Calculated properties

- CaHgIn10 (P6/mmm, hexagonal): DFT (PBE) formation energy 0.01 eV per atom
- Hg4Te3Se (P-43m, cubic), on the lattice of Cd4Te3Se: DFT (PBE) (remark: without LO-TO splitting) highest Γ-point phonon frequency 142 1/cm
- MgZnTe2 (P3m1, trigonal), -1% biaxial strain in the (0001) plane: PBE+D3(BJ) energy relative to the unstrained structure 1.528 meV/atom, mean in-plane stress σ_∥ (positive = tensile) -0.797 GPa
- HfV3Si8 (Amm2, orthorhombic): PET-OMAD-S (machine-learned potential) G_H 86.63 GPa, Hill-averaged Young's modulus 218.1 GPa, ν_H 0.259, longitudinal wave speed c_L in a polycrystal 6.842 km/s, transverse acoustic velocity v_T in polycrystalline form 3.901 km/s, Debye temperature (elastic) 541.9 K
- NbMo (Pm-3m, cubic): WC average DOS within approximately ±0.2 eV of the Fermi level 0.562 states/eV per atom, mean Fermi speed 8.688 10⁵ m/s
- SrNi2As2 (I4/mmm, tetragonal), +2% biaxial strain in the (001) plane: RPBE average DOS within approximately ±0.2 eV of the Fermi level 0.647 states/eV per atom, energy relative to the unstrained structure 4.777 meV/atom, mean in-plane stress σ_∥ (positive = tensile) 1.940 GPa
- BaPbSn2F8, atomically thin sheet: PBE+D3(BJ) calculated energy gap 4.37 eV
- MgZn2O3 (C2/m, monoclinic), -0.75% biaxial strain in the (001) plane: MACE-MPA-0 (machine-learned potential) energy relative to the unstrained structure 1.185 meV/atom, mean in-plane stress σ_∥ (positive = tensile) -2.550 GPa
- cubic AlSb: r2SCAN meta-GGA mean atomic volume 29.5 Å3/atom; vs lab value: volume = 28.86 Å³/atom (diffraction)
- ScIn2AlO6 (R3, rhombohedral): DFT (PBE) softest optical mode frequency at q = 0 (negative if unstable) 148.4 1/cm
- In3GaN4 (Pm, monoclinic), +1.2% shear strain between [010] and [100]: r2SCAN meta-GGA softest optical mode frequency at q = 0 (negative if unstable) 86.24 1/cm
- rock-salt InN (Fm-3m, cubic): PBE+rVV10L average DOS within approximately ±0.2 eV of the Fermi level 0.014 states/eV per atom
- MnBi2Se4, sheet: DFT-LDA electron affinity 4.83 eV
- WRe3S3Se5 (Pm): PBE+D3(BJ) average DOS within approximately ±0.4 eV of the Fermi level 0.357 states/eV per atom
- InGa5P3As3 (Pm, monoclinic), +2% uniaxial strain along [001]: PBE0@PBE calculated minimum direct energy gap 2.031 eV
- Li4PbN2 (I4_1/amd, tetragonal): PBE+D3(BJ) (remark: doubtful: the gap is so narrow that the bands may be inverted) average electron effective mass 0.16 mₑ
- 2H-WTe2, +2.4% biaxial strain in the (0001) plane, other dimensions held: GLLB-SC calculated energy gap 1.04 eV; vs lab value: WTe2 (1T', 6-layer polytype): band gap = 0.06 eV (quantum spin Hall monolayer on bilayer graphene/6H-SiC, ARPES)
- AlN (F-43m, cubic), -2% biaxial strain in the (111) plane: PW91 average electron effective mass 0.37 mₑ
- Ga2Al2P3As (Pm), +1.2% biaxial strain in the (100) plane: PBE+D3(BJ) mean atomic volume 21.5 Å3/atom
- delta-MoN (P6_3mc, hexagonal), -1% biaxial strain in the (0001) plane: MACE-MPA-0 (machine-learned potential) (remark: doubtful) energy relative to the unstrained structure 4.497 meV/atom, mean in-plane stress σ_∥ (positive = tensile) -8.038 GPa
- HfO2 (P3_121, trigonal): AM05+U calculated minimum direct energy gap 4.806 eV; vs lab value: HfO2 (monoclinic, P21/c): smallest direct gap = 5.61 eV (powder, 300 K, diffuse reflectance)
- cooperite (PtS), +5.4% shear strain between [110] and [001]: r2SCAN meta-GGA energy relative to the unstrained structure 4.953 meV/atom, shear stress 1.588 GPa
- NaAuC2N2 (R-3): DFT-LDA (remark: doubtful: it includes the strain energy of another functional's geometry) formation energy 0.01 eV per atom
- Cd5ZnSSe5 (Cm, monoclinic), +2.4% uniaxial strain along [010]: DFT (PBE) hole effective mass (harmonic mean over directions) 0.213 mₑ, energy relative to the unstrained structure 2.103 meV/atom, σ (uniaxial, tension positive) 1.079 GPa